{"formula": "Ga2InZr6N3", "sg": "C2/m", "xc": "DFT-HSE06", "calculated band gap [eV]": 0.0}
{"formula": "ZnO", "sg": "P6_3mc", "case": "biaxially strained by +1% in the (11-20) plane", "xc": "DFT (LDA)", "calculated smallest direct gap [eV]": 0.809, "experiment": "unstrained ZnO (wurtzite, P63mc): band gap = 3.2 eV"}
{"formula": "GaYTe2", "sg": "Amm2", "xc": "DFT-r2SCAN", "elastic Debye temperature [K]": 261.5}
{"formula": "Cr6AlGe", "sg": "Pm-3", "case": "on the lattice of Mo6AlGe", "xc": "r2SCAN+SOC", "density of states within about 0.2 eV of the Fermi level [states/eV per atom]": 0.829}
{"formula": "SnCoZn2", "sg": "P6_3/mmc", "xc": "BLYP", "density of states within about 0.2 eV of the Fermi level [states/eV per atom]": 0.345}
{"formula": "AlGaCu2Zr2", "sg": "P-6m2", "xc": "SG4", "formation energy [eV/atom]": -0.4}
{"formula": "HfNb2VN4", "sg": "P3m1", "xc": "r2SCAN+SOC", "density of states within about 0.2 eV of the Fermi level [states/eV per atom]": 0.233}
{"formula": "ordered AuBr0.5I0.5", "sg": "P-42_1m", "case": "-1% axial strain in the [110] direction", "xc": "DFT (LDA)", "calculated smallest direct gap [eV]": 1.340}
{"formula": "RuBa2N2", "sg": "I4/mmm", "xc": "DFT-PBEsol", "volume [Å³/atom]": 22}
{"formula": "4H-SnS2", "sg": "P6_3mc", "case": "biaxially strained by -1% in the (0001) plane", "xc": "r2SCAN+D3(BJ)", "lowest optical phonon at the zone centre (negative if imaginary) [cm⁻¹]": 25.93, "mean lattice thermal conductivity at 300 K [W/(m K)]": 12.00, "lattice thermal conductivity across the c axis at 300 K [W/(m K)]": 17.20, "lattice thermal conductivity along the c axis at 300 K [W/(m K)]": 1.604, "mean lattice thermal conductivity at 300 K with a single isotope of each element [W/(m K)]": 12.33, "experiment": "SnS2 (P-3m1): thermal conductivity = 3.45 W/(m K) (nanostructure, 16 nm, in the basal plane, 295 K, microfabricated thermoelectric measurement platform)"}
{"formula": "Al3P2As", "sg": "C222", "xc": "DFT (LDA)", "electron effective mass [m_e]": 0.30}
{"formula": "AuRuHfMg", "sg": "F-43m", "case": "using the MgHfRuRh cell parameters", "xc": "DFT-PBEsol", "density of states within about 0.2 eV of the Fermi level [states/eV per atom]": 0.524, "mean Fermi velocity [10⁵ m/s]": 5.580, "Drude plasma energy (mean over directions) [eV]": 5.535, "resistivity times mean free path, ρλ (mean over directions) [10⁻¹⁶ Ω m²]": 10.24}
{"formula": "CdZn3S4", "sg": "Amm2", "case": "-1.6% biaxial strain in the (001) plane", "xc": "DFT-HSE06", "calculated band gap [eV]": 2.8, "experiment": "Cd0.25Zn0.75S (alloy, P63mc): band gap = 3.2 eV (film, optical absorption)"}
{"formula": "AlGaIn2P4", "sg": "I-4", "xc": "DFT-HSE06", "calculated band gap [eV]": 2.3, "experiment": "Al0.25Ga0.25In0.5P (alloy, F-43m): band gap = 2.25 eV (disordered alloy, at direct-indirect crossover composition)"}
{"formula": "Nb2VCN2", "sg": "Cm", "xc": "DFT (LDA)", "remark": "doubtful: it includes the strain energy of another functional's geometry", "formation energy [eV/atom]": -1.1}
{"formula": "GaGeP", "sg": "P3m1", "case": "shear strain of +4.5% between the [0001] and [11-20] directions", "xc": "PET-OMat-S (machine-learned potential)", "remark": "without LO-TO splitting", "highest zone-center phonon [cm-1]": 353}